compound  symmetry  method  bulk modulus [GPa]  observed
SiO2  I-42d  r2SCAN  26  SiO2 (amorphous, fused silica): bulk modulus = 37 GPa (298 K, adiabatic)
Na2ZnGeO4  P2/m  r2SCAN  127  -
ceria (CeO2)  Fm-3m  r2SCAN+U  192  bulk modulus = 202 GPa (cubic fluorite, high-pressure powder XRD)
ScZnAl2  P4/mmm  r2SCAN  91  -
AgAlSnSe4  I-4  r2SCAN  32  -
CaGa2P2  P63/mmc  r2SCAN+rVV10  74  -
CrSi2-type HfSn2  -  r2SCAN  102  -
ordered Mg0.25Cd0.25Zn0.5O  Pmn21  r2SCAN  131  -
Lu3Os  Pnma  r2SCAN  78  -
NaNb3O8  Pmmn  r2SCAN  68  -
Nb3Mo3Ge2  R32  r2SCAN  219  -
Ga4As2O9  Pbam  r2SCAN  107  -